hexagonal WSnS₂Se₂ (space group #187) was studied in r2SCAN+rVV10 (remark: without LO-TO splitting), where its highest Γ-point phonon frequency equals 376 cm⁻¹.
Rb2NaCaF6 (space group Fm-3m) (at 3 GPa) was studied in PBEsol (remark: without LO-TO splitting), where its highest Γ-point phonon frequency equals 439 cm⁻¹.
Within PBEsol, NaLi2As (space group Fm-3m) (on the lattice of NaLi2Sb) (remark: doubtful; without LO-TO splitting) is found to have a highest Γ-point phonon frequency of 268 cm⁻¹.
NbBSe (space group R-3m) (+1.5% uniaxial strain along [1-100]) was studied in rVV10 (remark: without LO-TO splitting), where its highest Γ-point phonon frequency equals 633 cm⁻¹.
monoclinic Ag₅YBa₂S₆ (space group #12) (biaxial ε∥ = -0.5%, (010) plane) was studied in r²SCAN (remark: without LO-TO splitting), where its highest Γ-point phonon frequency equals 328 cm⁻¹.
Within rev-vdW-DF2, 1T-hafnium(IV) selenide (under uniaxial strain of -2.4% in the [112̄0] direction) (remark: without LO-TO splitting) is found to have a highest Γ-point phonon frequency of 219 cm⁻¹.
Within SG4, rhombohedral W₃Ti₂ (space group #166) (biaxial ε∥ = +3%, (0001) plane) (remark: without LO-TO splitting) is found to have a highest Γ-point phonon frequency of 268 cm⁻¹.
Within PBEsol, rock-salt yttrium(III) nitride (space group #225) (biaxial ε∥ = +1.5%, (001) plane) (remark: without LO-TO splitting) is found to have a highest Γ-point phonon frequency of 238 cm⁻¹.
Within optB88-vdW, AuRhS2 (space group R-3m) (remark: without LO-TO splitting) is found to have a highest Γ-point phonon frequency of 424 cm⁻¹.
Within r²SCAN, Hg3SSe2 (space group P3m1) (-0.8% uniaxial strain along [11-20]) (remark: without LO-TO splitting) is found to have a highest Γ-point phonon frequency of 265 cm⁻¹.
hexagonal Ti₂Te (space group #194) (keeping the Pt₂Te lattice) was studied in PBEsol (remark: without LO-TO splitting), where its highest Γ-point phonon frequency equals 282 cm⁻¹.
Within r²SCAN, LaLuScCd3 (space group I4/mmm) (on the lattice of LaLuScAg3) (remark: without LO-TO splitting) is found to have a highest Γ-point phonon frequency of 205 cm⁻¹.
D019 Fe3Ga (space group P63/mmc) was studied in HSE06 (remark: doubtful; without LO-TO splitting), where its highest Γ-point phonon frequency equals 299 cm⁻¹.
Within r2SCAN+D3(BJ), rhombohedral InSc₃Cd₂O₈ (space group #166) (under biaxial strain of -3.6% in the (0001) plane, other dimensions fixed) (remark: without LO-TO splitting) is found to have a highest Γ-point phonon frequency of 700 cm⁻¹.
In2Si2O7 (space group C2/m) (-1% uniaxial strain along [001]) was studied in PBEsol (remark: without LO-TO splitting), where its highest Γ-point phonon frequency equals 1127 cm⁻¹. As measured, unstrained In2Si2O7 (C2/m) has a highest zone-centre phonon of 1175 cm⁻¹ (infrared spectroscopy).
orthorhombic SnCa₃F₂ (space group #63) was studied in r²SCAN (remark: without LO-TO splitting), where its highest Γ-point phonon frequency equals 407 cm⁻¹.
Within PET-OMAD-S (machine-learned potential), LaAuAl6 (space group P4/mmm) (remark: without LO-TO splitting) is found to have a highest Γ-point phonon frequency of 406 cm⁻¹.
Within PET-MAD-S 1.6 (machine-learned potential), trigonal In₂TaTi₃ (space group #164) (remark: without LO-TO splitting) is found to have a highest Γ-point phonon frequency of 275 cm⁻¹.
Mg7Se3Te4 (space group R3m) was studied in r²SCAN (remark: without LO-TO splitting), where its highest Γ-point phonon frequency equals 323 cm⁻¹.
Within HSE06, rhombohedral HfNaS₂ (space group #166) (remark: without LO-TO splitting) is found to have a highest Γ-point phonon frequency of 337 cm⁻¹.
Within LDA, rhombohedral In₃GaAsBi₃ (space group #160) (remark: without LO-TO splitting) is found to have a highest Γ-point phonon frequency of 203 cm⁻¹.
Within r²SCAN, Fe2AlSi (space group P4/mmm) (-3.6% biaxial strain in the (100) plane) (remark: without LO-TO splitting) is found to have a highest Γ-point phonon frequency of 457 cm⁻¹.
NiIn2 (space group I4/mcm) (on the lattice of IrIn2) was studied in r²SCAN (remark: without LO-TO splitting), where its highest Γ-point phonon frequency equals 197 cm⁻¹.
Cu2Ga2SeTe3 (space group C2) (-3.6% biaxial strain in the (001) plane, other dimensions held) was studied in PET-OMat-S (machine-learned potential) (remark: without LO-TO splitting), where its highest Γ-point phonon frequency equals 238 cm⁻¹.
delafossite silver gallate (space group #166) (under uniaxial strain of -2% in the [0001] direction) was studied in r²SCAN (remark: without LO-TO splitting), where its highest Γ-point phonon frequency equals 698 cm⁻¹. In the lab, unstrained AgGaO2 (3-layer polytype, R-3m) shows a highest zone-centre phonon of 674 cm⁻¹ (powder, Raman).
rhombohedral ordered Mg₀.₈Hg₀.₂S (space group #160) was studied in PBEsol (remark: without LO-TO splitting), where its highest Γ-point phonon frequency equals 396 cm⁻¹.
Within optPBE-vdW, tetragonal Al₂Pd (space group #139) (remark: without LO-TO splitting) is found to have a highest Γ-point phonon frequency of 383 cm⁻¹.
Within HSE06, orthorhombic AgCNS (space group #58) (biaxial ε∥ = +0.75%, (001) plane) (remark: without LO-TO splitting) is found to have a highest Γ-point phonon frequency of 2255 cm⁻¹. As measured, unstrained AgCNS (C2/c) has a highest zone-centre phonon of 2150 cm⁻¹ (powder, Raman).
hexagonal RhAu (space group #187) (keeping the IrRh lattice) was studied in r²SCAN (remark: without LO-TO splitting), where its highest Γ-point phonon frequency equals 273 cm⁻¹.
Within PET-MAD-S 1.6 (machine-learned potential), tetragonal InZnScLu (space group #139) (remark: without LO-TO splitting) is found to have a highest Γ-point phonon frequency of 189 cm⁻¹.
3R-tantalum disulphide (space group #160) (under biaxial strain of +2% in the (0001) plane, other dimensions fixed) was studied in rev-vdW-DF2 (remark: without LO-TO splitting), where its highest Γ-point phonon frequency equals 394 cm⁻¹. Measurements on unstrained TaS2 (2H, P63/mmc) find a highest zone-centre phonon of 404 cm⁻¹ (single crystal, 300 K, Raman spectroscopy).
Within PBEsol, tetragonal Ru₅Ag₂ (space group #139) (remark: without LO-TO splitting) is found to have a highest Γ-point phonon frequency of 230 cm⁻¹.